Calculated properties

Within r2SCAN meta-GGA, Ba2NdSbO6 (R-3) is found to have an energy of formation of -2.86 eV/atom.

B2 YZn (Pm-3m) was studied in r2SCAN+rVV10, where its energy of formation equals -0.38 eV/atom. In experiments on it, the formation enthalpy is -89.7 kJ/mol, or -0.465 eV per atom (give or take 0.023, extrapolated from higher temperatures, at 298 K, from the vapour pressure of zinc).

Within r2SCAN meta-GGA, Bi2O2S (Pnnm) is found to have an energy of formation of -1.04 eV/atom.

Ga2NiZr6 (P-62m) was studied in r2SCAN+rVV10, where its energy of formation equals -0.45 eV/atom.

AgCuHgSe4Sn (I-4) was studied in r2SCAN meta-GGA, where its energy of formation equals -0.30 eV/atom.

Within DFT (PBEsol), SbTbZr (I4/mmm) is found to have an energy of formation of -0.88 eV/atom.

Within DFT (PBEsol), Ag3Pd6Te (P21/m) is found to have an energy of formation of -0.15 eV/atom.

As6Ca5Ga2 (Pbam) was studied in r2SCAN meta-GGA, where its energy of formation equals -1.13 eV/atom.

Within r2SCAN+rVV10, Ga2Mn2S5 (P-3m1) is found to have an energy of formation of -0.95 eV/atom.

Within r2SCAN meta-GGA, lanthanum molybdenum sulfide (LaMo6S8) (R-3) is found to have an energy of formation of -1.12 eV/atom.

Within r2SCAN meta-GGA, Ho2O3 (C2/m) is found to have an energy of formation of -3.90 eV/atom. In experiments on Ho2O3 (C-type, Ia-3), the formation enthalpy is -1880.7 kJ/mol (298 K).

NaGeNbO5 (P21/c) was studied in r2SCAN+rVV10, where its energy of formation equals -2.44 eV/atom.

Within r2SCANh, As4Rb2Zn5 (Cmcm) is found to have an energy of formation of -0.47 eV/atom.

O24Pb8SnTi7 (Pm-3m) was studied in HSE06 hybrid DFT, where its energy of formation equals -2.21 eV/atom.

Within r2SCAN+rVV10, InAsSe (Pm) is found to have an energy of formation of -0.38 eV/atom.

Within r2SCAN+U, CdNi24O72Sr23 (Cm) is found to have an energy of formation of -1.83 eV/atom.